Cr2Ir (Cmcm) by HSE06 => volume per atom 12.4 A^3/atom
zirconium nitride (R3m) by r2SCAN-L => volume per atom 12.3 A^3/atom; vs measured: ZrN (Fm-3m): volume = 11.99 Å³/atom (diffraction)
AgGa2SbTe2 (I-4m2) by LDA => volume per atom 29.0 A^3/atom
InPbTe (R3̄m) by rVV10 => volume per atom 39.6 A^3/atom